Computed values

Task: estimate the HISS result for a two-dimensional crystal of trigonal CrSCl (chromium sulfide chloride) (P3m1) (3-layer) (remark: doubtful).
Answer: ionization potential 8.47 eV

Q: What does r2SCAN give for the (101) surface of Ta3WMo2 (P4/mmm) (6.1 Å film)?
A: The surface energy is 3.40 J/m².

Task: estimate the HSE06 result for tetragonal Sc₃Ni₂Ga (P4/mmm).
Answer: density of states within about 0.4 eV of the Fermi level 0.487 states/eV per atom

Task: estimate the MS0 result for monoclinic Al₂SeSTe (Cc) (remark: doubtful).
Answer: mean electron mass 0.48 electron masses

Task: estimate the HSE06 result for neutral interstitial strontium (Srᵢ) in tetragonal ordered CsSrAs₀.₅Sb₀.₅ (P4mm) (supercell of 24 atoms).
Answer: calculated widest gap near the Fermi level 1.004 eV and calculated gap between filled and empty levels 0.712 eV

As measured, MgZn2O3 (alloy, P63mc) has a band gap of 3.99 eV (film, optical transmission).
Task: estimate the PBEsol result for monoclinic MgZn₂O₃ (P2₁/m).
Answer: calculated widest gap near the Fermi level 1.802 eV and calculated gap between filled and empty levels 1.802 eV

Q: What does PBEsol give for a neutral iridium monovacancy (V_Ir) (site 1 of 4) in tetragonal W₂Ir₉Pt (P4/mmm) (48-atom supercell, referenced to the pure elements)?
A: The defect formation energy is 2.16 eV.

Task: estimate the PBEsol result for a (112̄0)-oriented surface of trigonal K₆O₂Se (P3̄1m) (film 10.3 angstroms in thickness).
Answer: surface energy 0.27 J/m²